With DFT-r2SCAN, we obtain for rutile GeO2 (P42/mnm, No. 136) (temperature: 300) a c-axis lattice thermal conductivity at room temperature from the Boltzmann transport equation with r2SCAN of 62.24 W m⁻¹ K⁻¹ and a lattice thermal conductivity enhancement on isotopic purification at room temperature (r2SCAN) of 5.52 %. In experiments on GeO2 (P42/mnm), the thermal conductivity is 52.9 W/(m K) (film, 1100 nm, along c, 300 K, time-domain thermoreflectance).

With DFT-r2SCAN, we obtain for the (10-1) surface of BaIn2P2 (barium indium phosphide) (P21/m, No. 11) an E_surf of 0.59 J/m2.

Calculations on Ni34Re3O40 (nickel rhenium oxide) (I4/mmm, No. 139) with Boltzmann equation in r²SCAN+U (remark: without scattering by spins) yield a r2SCAN+U direction-averaged lattice thermal conductivity κ_L at room temperature of 12.8 W m⁻¹ K⁻¹.

Calculations on Y4N3 (yttrium nitride) (R-3m, No. 166) with DFT-PBEsol yield an intrinsic (phonon-limited) resistivity along the easy transport direction at room temperature of 16.66 μΩ cm, a ratio of the resistivity along the least conductive direction to that along the most conductive of 7.02, a phonon-limited electrical resistivity at 77 K from the Ziman formula of 1.68 μΩ cm, a phonon-limited TCR at room temperature of 0.441 % per K, a τ_Drude(300 K) of 24.1 fs and a PBEsol plasma energy of 2.95 eV.

With phonons alone in PBEsol, with the spins held in order, at 300 K, we obtain for Cu3Au-type MnPt3 an electron-phonon resistivity ρ_e-ph at room temperature of 7.65 μΩ cm and a phonon-limited electron mean free path at room temperature of 14.0 nm.

Calculations on CuPS (Pnma, No. 62) with rev-vdW-DF2 yield an atomic volume of 17.5 Å^3/atom.

Calculations on AlS (aluminum sulfide) (R3m, No. 160) (temperature: 500) with r²SCAN+D4 yield a c-axis lattice thermal conductivity at 500 K from the Boltzmann transport equation with r2SCAN of 1.35 W m⁻¹ K⁻¹.

With r²SCAN, from the Fermi surface, we obtain for TiV3 (Fm-3m) a directionally averaged Drude plasma energy of 4.69 eV.